Computed values

1. In2B3N5 in Fmm2: HSE06@PBE theoretical smallest valence-to-conduction band gap at the same k-point 3.696 eV
2. cesium silver iron chloride in P4/mmm, tetragonal: SevenNet-0 (machine-learned potential) bulk modulus B0 23 GPa
3. Heusler AlRu2Ti: r²SCAN V/N 14 Å³/atom
4. TiSn2S2Se4 in P3m1: PBE+D3(BJ) cell length a 3.674 Å, unit-cell parameter c 17.72 Å, density 5.331 g/cm^3, ⟨dNN⟩ 2.619 Å, minimum first-shell coordination distance d_min of S 2.585 Å, maximum first-shell bond length around sulfur 2.586 Å
5. TaTiSiGe in Pmm2, orthorhombic: GGA-PBEsol cell length a 3.524 Å, lattice constant b 7.591 Å, unit-cell parameter c 4.622 Å, density 8.849 g/cm^3, ⟨dNN⟩ 2.578 Å
6. ordered Ge0.5Si0.5O2 in Cmmm, orthorhombic, +2.25% shear deformation between [001] and [100]: GGA-PBEsol ⟨dNN⟩ 1.806 Å, minimum first-shell coordination distance d_min of O 1.798 Å, maximum first-shell bond length around oxygen 1.926 Å
7. monoclinic aluminum niobate, biaxially strained by +4.5% in the (100) plane: GGA-PBE strain energy per atom 41.62 meV/atom, average in-plane stress (tensile positive) 11.47 GPa
8. molybdenum ditelluride, freestanding sheet, biaxial in-plane strain ε = +0.8%: GGA-PBE work function 4.5 eV
9. rhombohedral BaTiO3 in R3m: PET-MAD-S 1.6 (machine-learned potential) energy difference ΔE with respect to the P4mm phase -3.55 meV/atom
10. ZnBeS2 in R3m, rhombohedral, biaxially strained by +1% in the (0001) plane: GGA-PBEsol cell length a 3.642 Å, unit-cell parameter c 17.66 Å, density 3.401 g/cm^3, ⟨dNN⟩ 2.157 Å, minimum first-shell coordination distance d_min of Zn 2.278 Å, maximum first-shell bond length around zinc 2.307 Å
11. ringwoodite (magnesium orthosilicate): PBEsol+D3(BJ) V/N 9 Å³/atom; vs observed: volume 9.36 Å³/atom (diffraction)
12. PbF2 in P212121, +2.25% shear strain between [100] and [010]: B3LYP theoretical smallest valence-to-conduction band gap at the same k-point 6.013 eV; vs observed: unstrained PbF2 (cubic, Fm-3m): band gap 5.0 eV
13. InBr in Pm-3m: GGA-PBE V/N 32 Å³/atom; vs observed: InBr (Cmcm): volume 32.67 Å³/atom (diffraction)
14. Pt2SnSb2Te6 in R3m, rhombohedral: rev-vdW-DF2 cell length a 4.163 Å, unit-cell parameter c 60.77 Å, density 8.289 g/cm^3, ⟨dNN⟩ 2.919 Å, minimum first-shell coordination distance d_min of Te 2.700 Å, maximum first-shell bond length around tellurium 3.325 Å
15. HfPbSc2O6 in P4/mmm, tetragonal: GGA-PBE theoretical energy gap 0.8 eV
16. Mn3CdLi2O8 in R-3m, rhombohedral, biaxially strained by -1.5% in the (11-20) plane: GGA-PBE lattice strain Δd/d0 of the (11-20) planes 0.720 %
17. CuLi2Br3 in P-3m1, trigonal: GGA-PBEsol cell length a 3.811 Å, unit-cell parameter c 9.212 Å, density 4.545 g/cm^3, ⟨dNN⟩ 2.667 Å
18. In2AlAs3 in Cc: MACE-MPA-0 (machine-learned potential) V/N 27 Å³/atom
19. HfGe in Fm-3m, cubic: GGA-PBEsol bulk modulus B0 126 GPa
20. barium iron niobate in P4/mmm, tetragonal: GGA-PBEsol (remark: not the ground state) net spin moment 0.4 μB per atom
21. Al3Ga3P5As in Pmm2, orthorhombic: GGA-PBE enthalpy of formation -0.5 eV atom⁻¹
22. ordered In0.75Ga0.25P0.25Sb0.5As0.25 in Pmm2, orthorhombic, -3% uniaxial strain parallel to [001]: GGA-PBEsol V/N 29 Å³/atom
23. Pt3Co3Fe2 in R-3m, rhombohedral: PW91 net spin moment 1.5 μB per atom
24. Gd2Cs3Cl6Br3 in R-3c, rhombohedral: PBE+U V/N 37 Å³/atom
25. tungsten mononitride in P6_3mc, hexagonal, biaxially strained by -2.4% in the (0001) plane: GGA-PBE (remark: without LO-TO splitting) highest optical phonon frequency at Γ 728 cm^-1
26. TiReSSe3 in P3m1: SevenNet-0 (machine-learned potential) (remark: doubtful: it includes the strain energy of another functional's geometry) enthalpy of formation -0.6 eV atom⁻¹
27. C54 titanium disilicide in Fddd, orthorhombic, -0.5% uniaxial strain parallel to [001]: GGA-PBE maximum first-shell bond length around titanium 2.784 Å, mean transverse normal strain 0.073 %
28. Cu5Ni4Co in P-6m2, hexagonal, biaxially strained by -2.25% in the (0001) plane: GGA-PBEsol (remark: doubtful) lattice strain Δd/d0 of the (0001) planes 1.406 %
29. AgIrCu2 in C2/m, monoclinic: SevenNet-l3i5 (machine-learned potential) G_VRH 49.82 GPa, Hill Young's modulus EH 135.2 GPa, Hill-averaged Poisson ratio 0.357, polycrystalline longitudinal sound velocity 4.236 km/s, polycrystalline transverse sound velocity 2.000 km/s, Debye temperature derived from elastic moduli 276.4 K
30. ordered Mg0.4Cd0.2Zn0.4O in R3m, rhombohedral, +1% uniaxial strain parallel to [11-20]: GGA-PBE mean transverse normal strain -0.346 %
31. titanium diselenide in P4_2/nmc, tetragonal, at 2 GPa: SevenNet-0 (machine-learned potential) V/N 21 Å³/atom; vs observed: TiSe2 (P-3m1) at ambient pressure: volume 21.60 Å³/atom (diffraction)
32. scandium tantalate in I-4m2, tetragonal: WC V/N 13 Å³/atom